Computed values

tetragonal CuGa$_{2}$Te$_{4}$ [P-42m] by r2SCAN+SOC → theoretical energy gap 0.00 eV
monoclinic Au$_{5}$Bi [P2/m] by BEEF-vdW → V/N 20.7 Å^3/atom
rhombohedral B$_{4}$Ni [R-3m], +1.6% biaxial strain in the (0001) plane by DFT-PBEsol → V/N 7.4 Å^3/atom
rhombohedral GaMn$_{3}$Se$_{8}$V [R3m] by DFT-PBEsol (remark: doubtful) → net magnetic moment μ 0.42 μB/atom
1T-stannic sulfide, +3.6% shear strain between [1-100] and [11-20] by HSE06+D3 → electron band mass 0.45 mₑ
C14H16N2S6 [P-1], at 4 GPa by PET-OMat-S+D3(BJ) (machine-learned potential) → V/N 9.1 Å^3/atom
orthorhombic C$_{5}$H$_{7}$Br$_{2}$N$_{5}$ [Pnma], on the lattice of C5H7Cl2N5 by r2SCAN+D3(BJ)+SOC → theoretical energy gap 2.68 eV
hexagonal tin monocarbide [P6$_{3}$mc] by optB88-vdW → electron band mass 0.10 mₑ
orthorhombic lead(II) zirconate [Amm2], +0.75% uniaxial strain along [001] by DFT (r2SCAN) → electron band mass 0.36 mₑ
hexagonal In$_{2}$SeTe [P-6m2], P-6m2 order with 33% unlike pairs by r2SCAN+D3(BJ) → V/N 32.6 Å^3/atom
orthorhombic C$_{2}$H$_{6}$Cl$_{5}$SeTa [Cmc2$_{1}$], +2.25% shear strain between [001] and [100] by HSE06+D3(BJ) (remark: doubtful: the cell may not be fully relaxed) → theoretical min. direct gap 3.252 eV
hexagonal AgLiP$_{2}$Sr$_{2}$ [P-6m2] by SevenNet-0 (machine-learned potential) (remark: without LO-TO splitting) → highest phonon wavenumber at q = 0 (without LO–TO splitting) 391 1/cm
tetragonal BaCeCo$_{2}$O$_{6}$ [P4/mmm] by DFT (r2SCAN) → N(E) within ~0.2 eV of E$_{F}$ 0.714 states/eV per atom, spin polarisation near the Fermi level -67.86 %
tetragonal lanthanum(III) phosphate [I4$_{1}$/a] by DFT-PBEsol → ΔE$_{f}$ -3.07 eV atom⁻¹ [experiment: LaPO4 (P21/c): formation enthalpy = -1994 kJ/mol (powder, 298 K, oxide melt solution calorimetry)]
L10 FeGaNi$_{2}$ [I4/mmm] by PBEsol+DMFT → largest lasting magnetic moment of any d shell in the paramagnetic regime 2.268 μ_B, largest equal-time local magnetic moment of any d shell 2.554 μ_B
orthorhombic B$_{4}$MnV$_{2}$ [Immm], on the lattice of MnFe2B4 by DFT-PBEsol → net magnetic moment μ 0.19 μB/atom
orthorhombic HfMo$_{5}$ [Cmmm] by WC → N(E) within ~0.2 eV of E$_{F}$ 0.479 states/eV per atom
tetragonal FeGeNi$_{6}$ [P4/mmm], +1.6% uniaxial strain along [001], other dimensions held by PBEsol+DMFT → largest lasting magnetic moment of any d shell in the paramagnetic regime 2.600 μ_B, largest equal-time local magnetic moment of any d shell 2.806 μ_B
chalcopyrite AgAlS2 [I-42d], +1% biaxial strain in the (100) plane by PBEsol+D3 → theoretical min. direct gap 2.065 eV [experiment: unstrained AgAlS2 (I-42d): band gap = 3.13 eV (single crystal, room-temperature gap)]
Hg2CuTi-type CoGeMn$_{2}$, -2.25% biaxial strain in the (001) plane, other dimensions held by DFT (LDA) → net magnetic moment μ 0.74 μB/atom [experiment: unstrained CoGeMn2 (F-43m): saturation moment per atom = 0.7475 μB (polycrystal, 5 K, SQUID)]
rhombohedral CMgNb$_{2}$ [R3m] by PBEsol+DMFT → largest lasting magnetic moment of any d shell in the paramagnetic regime 0.092 μ_B, largest equal-time local magnetic moment of any d shell 1.720 μ_B, mass enhancement factor 1.095
LaCo2Zn2 [I4/mmm] by DFT-PBEsol → elastic tensor component C$_{33}$ 169.7 GPa, elastic tensor component C$_{44}$ 36.31 GPa, Poisson's ratio (Hill) 0.364, longitudinal sound velocity v$_{l}$ (polycrystalline) 4.366 km/s, shear sound speed (polycrystalline) 2.019 km/s, Debye temperature from elastic constants 267.5 K
triclinic CdCu$_{2}$Ga$_{2}$S$_{6}$Zn [P1] by DFT (LDA) → hole conductivity effective mass (directional harmonic mean) 0.366 mₑ
tetragonal CaCrO$_{2}$ [P4/mmm] by DFT (r2SCAN) (remark: not the ground state) → N(E) within ~0.2 eV of E$_{F}$ 0.403 states/eV per atom, Fermi-surface average of v$_{F}$ 2.784 10⁵ m/s, spin polarisation near the Fermi level 63.73 %, largest on-site spin moment 2.935 μ_B
tetragonal Ca$_{4}$O$_{10}$Sn$_{3}$ [I4/mmm] by SevenNet-0 (machine-learned potential) (remark: without LO-TO splitting) → highest phonon wavenumber at q = 0 (without LO–TO splitting) 755 1/cm
hexagonal CdLaNi [P-62m] by MACE-MPA-0 (machine-learned potential) → ΔE$_{f}$ -0.34 eV atom⁻¹
orthorhombic CrTa$_{11}$ [Cmmm], +1.6% biaxial strain in the (100) plane by DFT-PBEsol → V/N 17.4 Å^3/atom
tetragonal CoMg$_{5}$Pd$_{4}$ [P4/mmm] by EAM (force field) → softest optical mode frequency at q = 0 (negative if unstable) 66.60 1/cm
trigonal Cl$_{6}$CsInPb [P312] by MACE-MPA-0 (machine-learned potential) → bulk elastic modulus 9 GPa
orthorhombic Ag$_{3}$Cu$_{4}$Pt [Pmm2], +0.5% biaxial strain in the (100) plane by DFT (r2SCAN) → distance from Pt to its farthest first-shell neighbor 2.854 Å, perpendicular strain ε$_{⊥}$ along the (100) normal -0.691 %
tetragonal InLa$_{2}$O$_{2}$ [I4/mmm], +1.6% biaxial strain in the (001) plane by hybrid DFT (HSE06) → theoretical energy gap 0.00 eV
orthorhombic HgSSe$_{2}$Zn$_{2}$ [Cmc2$_{1}$] by DFT (r2SCAN) → ΔE$_{f}$ -0.65 eV atom⁻¹